With revPBE, we obtain for cubic antiperovskite MgCNi₃ ((001) biaxial strain, ε = -1.2%) an electronic density of states near the Fermi level (within about 0.2 eV) of 0.905 states/eV per atom, an energy relative to the unstrained structure of 2.985 meV per atom and a half-trace of the in-plane stress tensor (compression negative) of -3.788 GPa.

With PBE+SOC, we obtain for Al2 Ca1 Si2 (P-3m1) an electronic density of states near the Fermi level (within about 0.2 eV) of 0.135 states/eV per atom.

With rev-vdW-DF2, we obtain for 3R-CaSi2 (R-3m) an electronic density of states near the Fermi level (within about 0.2 eV) of 0.225 states/eV per atom and an average Fermi velocity of 4.110 10⁵ m/s.

Calculations on Al2 Ir1 Rh1 (P4/mmm) with DFT (r2SCAN) yield an electronic density of states near the Fermi level (within about 0.2 eV) of 0.273 states/eV per atom and an average Fermi velocity of 4.717 10⁵ m/s.

Calculations on gamma-MoC (P-6m2) (at a pressure of 5 GPa) with DFT (r2SCAN) yield an electronic density of states near the Fermi level (within about 0.2 eV) of 0.183 states/eV per atom and an average Fermi velocity of 5.989 10⁵ m/s.

Calculations on delta-TiH2 (Fm-3m) (+1% biaxial strain in the (001) plane) with DFT (PBEsol) yield an electronic density of states near the Fermi level (within about 0.2 eV) of 0.515 states/eV per atom, an average Fermi velocity of 2.117 10⁵ m/s, a ħω_p (directional average) of 3.010 eV, a Drude plasma frequency for light polarized in the basal plane of 3.026 eV, a c-axis unscreened plasma energy of 2.977 eV and a product of resistivity and electron mean free path, averaged over directions of 12.24 10⁻¹⁶ Ω m².

With DFT (PBEsol), we obtain for Ga1 H1 Pb1 Si1 (P3m1) an electronic density of states near the Fermi level (within about 0.2 eV) of 0.152 states/eV per atom and an average Fermi velocity of 6.400 10⁵ m/s.

Calculations on Cu1 Nb2 Ru1 (I4/mmm) with DFT (PBE) yield an electronic density of states near the Fermi level (within about 0.2 eV) of 0.802 states/eV per atom and an average Fermi velocity of 4.270 10⁵ m/s.

Calculations on Ba1 Mg4 (I4/mmm) with DFT (r2SCAN) yield an electronic density of states near the Fermi level (within about 0.2 eV) of 0.770 states/eV per atom.

Calculations on hcp La (P63/mmc) with DFT (PBEsol) (remark: doubtful) yield an electronic density of states near the Fermi level (within about 0.2 eV) of 1.829 states/eV per atom.

With optB88-vdW, we obtain for Si1 W1 (Pm-3m) (in the unit cell of RuSi) an electronic density of states near the Fermi level (within about 0.2 eV) of 1.019 states/eV per atom and an average Fermi velocity of 5.015 10⁵ m/s.

Calculations on Mo1 Si1 W1 (F-43m) (in the unit cell of WRuSi) with DFT (r2SCAN) yield an electronic density of states near the Fermi level (within about 0.2 eV) of 0.600 states/eV per atom and an average Fermi velocity of 5.869 10⁵ m/s.

With optB86b-vdW, we obtain for Ti2TaC3 (P-3m1) an electronic density of states near the Fermi level (within about 0.2 eV) of 0.263 states/eV per atom.

Calculations on TiRuPtSi2 (I-4m2) with PBE+SOC yield an electronic density of states near the Fermi level (within about 0.2 eV) of 0.521 states/eV per atom.

Calculations on D022 TiAl₃ with DFT (PBEsol) yield an electronic density of states near the Fermi level (within about 0.2 eV) of 0.431 states/eV per atom, an average Fermi velocity of 4.635 10⁵ m/s, a Hill shear modulus of 92.12 GPa, an isotropic Young's modulus in the Voigt–Reuss–Hill (VRH) scheme of 216.7 GPa, an elastic stiffness c11 of 201.8 GPa and an elastic stiffness c12 of 90.05 GPa. In the lab, it shows a shear modulus of 93 GPa (tI8, polycrystal, average of single-crystal constants), a Young's modulus of 216 GPa (DO_22, 298 K), a C11 of 217.7 GPa (tetragonal, single crystal) and a C12 of 57.7 GPa (tetragonal, single crystal).

With DFT (PBEsol), we obtain for C54 TiSi₂ ((001) biaxial strain, ε = -2%) an electronic density of states near the Fermi level (within about 0.2 eV) of 0.362 states/eV per atom, a ħω_p (directional average) of 5.224 eV, a product of resistivity and electron mean free path, averaged over directions of 11.83 10⁻¹⁶ Ω m², an energy relative to the unstrained structure of 13.21 meV per atom and a half-trace of the in-plane stress tensor (compression negative) of -7.968 GPa. Experiment gives unstrained TiSi2 (Fddd) a plasma energy of 4.2 eV (optical).

With DFT (r2SCAN), we obtain for Mo1 Ti1 (Cmme) an electronic density of states near the Fermi level (within about 0.2 eV) of 1.303 states/eV per atom and an average Fermi velocity of 3.036 10⁵ m/s.

With DFT-LDA, we obtain for α-NiS (under uniaxial strain of -0.8% in the [1-100] direction) an electronic density of states near the Fermi level (within about 0.2 eV) of 0.597 states/eV per atom, an energy relative to the unstrained structure of 0.255 meV per atom and a uniaxial stress (+ tensile, − compressive) of -0.758 GPa.

Calculations on Ag2 Au1 Sn1 (P-3m1) with DFT (PBEsol) yield an electronic density of states near the Fermi level (within about 0.2 eV) of 0.300 states/eV per atom, an average Fermi velocity of 11.22 10⁵ m/s, a Hill shear modulus of 22.51 GPa, an isotropic Young's modulus in the Voigt–Reuss–Hill (VRH) scheme of 62.82 GPa, an elastic stiffness c11 of 120.2 GPa and an elastic stiffness c12 of 85.16 GPa.

Calculations on Ag1 Al2 Ti1 (P3m1) with DFT (PBE) yield an electronic density of states near the Fermi level (within about 0.2 eV) of 0.924 states/eV per atom and an average Fermi velocity of 2.369 10⁵ m/s.

Calculations on B3N2Sb (I-4m2) with DFT-LDA yield an electronic density of states near the Fermi level (within about 0.2 eV) of 0.193 states/eV per atom.

With DFT (PBEsol), we obtain for Cd1 N1 V3 (Pm-3m) (in the unit cell of Ni₃CdN) an electronic density of states near the Fermi level (within about 0.2 eV) of 1.201 states/eV per atom, a Hill shear modulus of 106.3 GPa, an isotropic Young's modulus in the Voigt–Reuss–Hill (VRH) scheme of 290.4 GPa, an elastic stiffness c11 of 518.4 GPa, an elastic stiffness c12 of 283.2 GPa and an elastic stiffness c44 of 99.38 GPa.

With DFT (PBE), we obtain for alpha-Ti (P63/mmc) (-0.8% biaxial strain in the (0001) plane) an electronic density of states near the Fermi level (within about 0.2 eV) of 1.097 states/eV per atom, an average Fermi velocity of 2.541 10⁵ m/s, a ħω_p (directional average) of 3.779 eV, a Drude plasma frequency for light polarized in the basal plane of 3.702 eV, a c-axis unscreened plasma energy of 3.928 eV and a product of resistivity and electron mean free path, averaged over directions of 11.79 10⁻¹⁶ Ω m². Experimentally, unstrained Ti (P63/mmc) has a plasma energy of 2.52 eV (Drude fit by eye to infrared optical constants).

Calculations on S1 Zr1 (P4/nmm) (sheared by +6.75% between the [100] and [001] axes) with DFT (r2SCAN) (remark: doubtful: the cells may differ in a second way, such as a distortion that only some of them made, so their differences needn't come from the stated change) yield an electronic density of states near the Fermi level (within about 0.2 eV) of 0.479 states/eV per atom, an average Fermi velocity of 4.834 10⁵ m/s, a ħω_p (directional average) of 4.777 eV, a product of resistivity and electron mean free path, averaged over directions of 13.26 10⁻¹⁶ Ω m², an energy relative to the unstrained structure of -0.177 meV per atom and a tangential stress of 2.117 GPa.